DFT results

crystal	symmetry	case	functional	remark	result	experiment
Cu4Ti2HfSi4	Imm2	-0.5% biaxial strain in the (010) plane	r²SCAN	-	cell parameter a 3.813 Å; length of lattice vector b 6.310 Å; c 12.63 Å; density 7.001 g/cm^3; average nearest-neighbor distance 2.409 Å; minimum first-shell coordination distance d_min of Cu 2.260 Å	-
C17H13F3O5S	P-1	at 0.5 GPa	DD-r2SCANH	-	theoretical smallest valence-to-conduction band gap at the same k-point 3.707 eV	-
CdPt2Mn	P4/mmm	-	HSE06	-	D(E) averaged from about 0.4 eV below to about 0.4 eV above EF 0.262 states/eV per atom; maximum atom-resolved spin moment 4.420 Bohr magnetons	-
SiP	P63mc	-	rev-vdW-DF2	-	D(E) averaged from about 0.2 eV below to about 0.2 eV above EF 0.284 states/eV per atom; mean Fermi speed 7.811 10⁵ m/s; relative total energy (Cmc21 phase taken as zero) 195.5 meV/atom	-
AlNi6Te2	I4mm	+3% uniaxial strain along [001]	PBEsol	-	D(E) averaged from about 0.2 eV below to about 0.2 eV above EF 0.603 states/eV per atom; energy difference ΔE with respect to the unstrained lattice 2.968 meV/atom; stress along the uniaxial loading direction (positive for tension) 2.460 GPa	-
GaAl5As4Sb2	P3m1	-	HSEsol	-	theoretical smallest valence-to-conduction band gap at the same k-point 0.543 eV	-
Ni8Fe2Mn	C2/m	+2.4% uniaxial strain along [100]	PBEsol	-	D(E) averaged from about 0.4 eV below to about 0.4 eV above EF 1.127 states/eV per atom; spin polarisation near the Fermi level -33.81 %; maximum atom-resolved spin moment 3.134 Bohr magnetons; energy difference ΔE with respect to the unstrained lattice 4.523 meV/atom; stress along the uniaxial loading direction (positive for tension) 5.313 GPa	-
CrTa7	I4/mmm	on the lattice of V7Cr	r²SCAN	-	D(E) averaged from about 0.2 eV below to about 0.2 eV above EF 0.832 states/eV per atom; polycrystalline shear modulus in the Voigt-Reuss-Hill approximation 119.2 GPa; VRH-averaged elastic modulus E 332.3 GPa; elastic stiffness coefficient c11 675.3 GPa; elastic stiffness coefficient c12 463.1 GPa; elastic stiffness coefficient c13 436.4 GPa	-
Al2CuNi	P4/mmm	+1% biaxial strain in the (001) plane	PET-OMAD-S (machine-learned potential)	-	atomic volume 12.3 Å^3/atom	-
InAgTe2	I-42d	-0.5% biaxial strain in the (100) plane	PBEsol	-	atomic volume 32.9 Å^3/atom	unstrained InAgTe2 (I-42d): volume = 33.02 Å³/atom (diffraction)
Cu6Ta7	R-3m	+0.5% biaxial strain in the (0001) plane	r²SCAN	-	theoretical VBM–CBM gap 0.00 eV	-
GaHgCdCuTe4	I-4	-	PET-OMAD-S (machine-learned potential)	without LO-TO splitting	highest phonon wavenumber at q = 0 (without LO–TO splitting) 189 cm⁻¹	-
AlZr4Mg3	P4/mmm	-	PBEsol	-	atomic volume 20.6 Å^3/atom	-
HfSeH2	R3m	-	LDA	-	theoretical smallest valence-to-conduction band gap at the same k-point 0.340 eV	-
Au3La3Sb2AsH3	R3	-	WC	doubtful: it includes the strain energy of another functional's geometry	formation energy per atom -0.78 eV/atom	-
CO2	Pbcn	at 3 GPa	LDA	-	electron effective mass m* 1.01 mₑ	-